Cs2ScTlCl6 (space group Fm-3m), biaxial ε∥ = +0.8%, (001) plane
functional: PBEsol
harmonic average of the effective mass of holes over crystal directions: 0.664 m0
strain energy per atom: 0.521 meV/atom
avg. in-plane stress (+ = tension): 0.408 GPa

ordered GeSe0.5Te0.5 (space group Pmn2_1), [001], [010] shear strain component = +3.38%
functional: r²SCAN
calculated direct gap Eg,dir: 0.762 eV

simple cubic Sn
functional: optB88-vdW
V/N: 31.2 Å³/atom
measured: Sn (I41/amd): volume = 27.05 Å³/atom (diffraction)

ordered Si0.5Ge0.5 (space group R3m)
functional: MACE-MPA-0 (machine-learned potential)
enthalpy of formation: 0.01 eV per atom

Sr3Au2 (space group R-3)
functional: PET-OMat-S (machine-learned potential)
V/N: 33.9 Å³/atom
measured: volume = 32.59 Å³/atom (diffraction)

Al2Ga2NP3 (space group R3m), at 3 GPa
functional: PBEsol
V/N: 17.5 Å³/atom

ordered W0.5Mo0.5O3 (space group Pm), uniaxially strained by -1.2% along [010]
functional: PBE0@PBE
calculated E_gap: 3.85 eV

MoVSSe3 (space group P3m1)
functional: r2SCAN+rVV10
magnetic moment per atom: 0.15 μB/atom

Ga2AlN3 (space group Cm), -4.5% biaxial strain in the (100) plane, other dimensions held
functional: PBE
calculated E_gap: 2.88 eV
measured: Ga2AlN3 (alloy, P63mc): band gap = 4.09 eV (film, photoluminescence peak)

ZrTaSi2 (space group Pmmm)
functional: r²SCAN
density of states within about 0.2 eV of the Fermi energy: 0.473 states/eV per atom
mean Fermi velocity ⟨vF⟩: 6.229 10⁵ m/s

C54 TiSi2, uniaxially strained by +0.75% along [010]
functional: PBEsol
lattice constant a: 4.759 Å
unit cell dimension b: 8.245 Å
unit-cell parameter c: 8.496 Å
density ρ: 4.146 g/cm³
mean distance to the closest neighbouring atom: 2.523 Å
shortest Si–X distance (X in the first shell): 2.517 Å
measured: TiSi2 (Fddd): a = 4.8, b = 8.27, c = 8.55 Å (quoted from Rosenkranz and Frommeyer, on the paper's own axes); unstrained TiSi2 (Fddd): density = 4.13 g/cm³ (pycnometry)

hexagonal GaS, biaxial ε∥ = -0.75%, (0001) plane
functional: PBE+D3(BJ)
out-of-plane strain normal to (0001): 0.323 %

MoZrTe4 (space group P-6m2)
functional: rev-vdW-DF2
enthalpy of formation: -0.47 eV per atom

AlB3N4 (space group Imm2), pressure: 1.5 GPa
functional: PBEsol+D3(BJ)
calculated direct gap Eg,dir: 3.026 eV

LuZnTlC2 (space group P-4m2)
functional: rev-vdW-DF2
enthalpy of formation: 0.77 eV per atom

YGa2AlN4 (space group I-4m2)
functional: r²SCAN
density ρ: 5.985 g/cm³
mean distance to the closest neighbouring atom: 2.031 Å
lattice constant a: 4.543 Å
unit-cell parameter c: 8.370 Å
average distance from the Ga site to its 6 nearest neighbors: 2.201 Å

Pb2ZrSnO6 (space group P4mm), uniaxially strained by -1.2% along [001]
functional: PET-OMAD-S (machine-learned potential)
V/N: 14.0 Å³/atom

SnSiGeC (space group R3m)
functional: PBE
lattice constant a: 3.772 Å
unit-cell parameter c: 18.56 Å
density ρ: 5.041 g/cm³
mean distance to the closest neighbouring atom: 2.112 Å

WP2 (space group C2/m), +2% biaxial strain in the (100) plane, other dimensions held
functional: PBEsol
density of states within about 0.2 eV of the Fermi energy: 0.285 states/eV per atom
strain energy per atom: 16.36 meV/atom
avg. in-plane stress (+ = tension): 8.734 GPa

Ga5ScN6 (space group R3), lattice fixed to that of Ga5AlN6
functional: GFN1-xTB (tight binding)
wavenumber of the lowest-lying optical phonon at the Brillouin zone centre (negative if imaginary): 84.96 1/cm

LaTiO2S (space group P4/mmm)
functional: PBE
lattice constant a: 4.005 Å
unit-cell parameter c: 4.795 Å
density ρ: 5.416 g/cm³
mean distance to the closest neighbouring atom: 2.247 Å

Pd2InSn (space group P4/mmm)
functional: PBE
remark: doubtful
density of states within about 0.2 eV of the Fermi energy: 0.317 states/eV per atom

PbZrO3 (space group Amm2)
functional: LDA
calculated E_gap: 2.59 eV

InS, sheet
functional: HSE06+D3(BJ)-ATM
calculated direct gap Eg,dir: 2.936 eV

PbVO2S (space group P4/mmm), at 9 GPa
functional: MACE-MPA-0 (machine-learned potential)
V/N: 14.8 Å³/atom

AuCu5Sn6 (space group P-3m1), biaxial ε∥ = +3%, (10-10) plane
functional: PET-OMat-S (machine-learned potential)
V/N: 20.7 Å³/atom

LaRhIn (space group P-62m)
functional: PET-MAD-S 1.6 (machine-learned potential)
V/N: 23.1 Å³/atom

CsICl2 (space group R-3m)
functional: PBEsol+D3(BJ)
enthalpy of formation: -1.45 eV per atom
measured: formation enthalpy = -511 kJ/mol, or -1.324 eV/atom (powder, reaction calorimetry with aqueous silver nitrate)

CdZn5O6 (space group Pmm2), biaxial ε∥ = +1.6%, (001) plane
functional: PBEsol
harmonic average of the effective mass of holes over crystal directions: 0.243 m0

CaMg4Y (space group P-6m2), biaxial ε∥ = -1.6%, (0001) plane
functional: r²SCAN
remark: doubtful: it includes the strain energy of another functional's geometry
strain energy per atom: 7.090 meV/atom

Ge3N2P2 (space group Pm), +2% biaxial strain in the (001) plane, other dimensions held
functional: PBE
mean distance to the closest neighbouring atom: 2.044 Å
shortest P–X distance (X in the first shell): 2.261 Å
maximum first-shell bond length around phosphorus: 2.715 Å

Zr5Fe2B2C5 (space group Cmmm)
functional: PBE
largest single-site spin moment (m_max): 0.000 μB